Computed values

With SevenNet-l3i5 (machine-learned potential), we obtain for SrCo2P2 (strontium cobalt phosphide) in #154 a formation energy of -0.76 eV/atom.

With PBEsol+U, we obtain for layered LiCoO2 (uniaxial strain ∥ [1-100]: +3.6%, transverse dimensions constant) an energy relative to the unstrained cell of 10.90 meV/atom and a uniaxial stress, positive in tension of 12.78 GPa.

With r²SCAN, we obtain for LaVO4 (lanthanum vanadium oxide) in #88 a formation energy of -3.27 eV/atom.

With rSCAN, we obtain for IrCuAl4 intermetallic in #97 a density of states within about 0.2 eV of the Fermi level of 0.336 states/eV per atom.

Calculations on ZrTiC in P-62m with HSE yield a density of states within about 0.2 eV of the Fermi level of 0.356 states/eV per atom.

Calculations on Pd8Te in I4/mmm (+1% uniaxial strain along [001]) with optB88-vdW yield a density of states within about 0.2 eV of the Fermi level of 1.054 states/eV per atom.

Calculations on BaAl2Te2Se2 in Pnc2 with MACE-MPA-0+D3(BJ) (machine-learned potential) yield a volume of 31.7 Å³/atom.

Calculations on MgTe (magnesium telluride) in #136 with B1WC yield a volume of 34.5 Å³/atom. In the lab, MgTe (P63mc) shows a volume of 32.42 Å³/atom (diffraction).